First-principles data

C15 YCo2 | optPBE-vdW (remark: doubtful: the cell isn't fully relaxed) | magnetic moment 0.55 μB per atom; vs measured: YCo2 (amorphous): saturation moment per atom = 1.07 μB (per Co atom, extrapolated to 0 K)
potassium iron fluoride (KFe4F13) (I-4) | PBE+U | magnetic moment 0.00 μB per atom
MnScSb2 (P-3m1) | HSE12 | magnetic moment 1.03 μB per atom
Fe3Se4 (triiron tetraselenide) (C2/m), -1% [100] uniaxial strain | PBEsol | magnetic moment 0.36 μB per atom; vs measured: unstrained Fe3Se4 (C2/m): saturation moment per atom = 0.1286 μB (powder, experimental value quoted from Lambert-Andron 1969)